First-principles data

Task: estimate the r²SCAN result for Ba6BiB3S12 (P21/c).
Answer: calculated smallest direct band-gap energy E_g,dir 2.94 eV

Task: estimate the RPBE result for Cu₃SbSe₃ (Pnma).
Answer: calculated smallest direct band-gap energy E_g,dir 0.74 eV

Q: What does BEEF-vdW give for beta-Ge₃N₄?
A: The calculated smallest direct band-gap energy E_g,dir is 1.80 eV.

Task: estimate the r2SCAN0 result for TbInO₃ (P6₃cm) (using the r²SCAN-relaxed structure) (remark: 4f levels left out).
Answer: calculated smallest direct band-gap energy E_g,dir 4.79 eV

Task: estimate the HSE result for elpasolite Cs₂NaBiCl₆ (at the r2SCAN+rVV10 geometry).
Answer: calculated smallest direct band-gap energy E_g,dir 4.87 eV

Experiment gives AgSbO3 (Fd-3m) a band gap of 2.3 eV (powder, spectroscopic ellipsometry).
Q: What does BEEF-vdW give for AgSbO3 (Fd-3m)?
A: The calculated smallest direct band-gap energy E_g,dir is 0.19 eV.

Q: What does GGA-PBEsol give for NiSO₄ (Cmcm)?
A: The calculated smallest direct band-gap energy E_g,dir is 1.08 eV.

Q: What does HSEsol give for NaYbS₂ (R3̄m)?
A: The calculated smallest direct band-gap energy E_g,dir is 2.16 eV.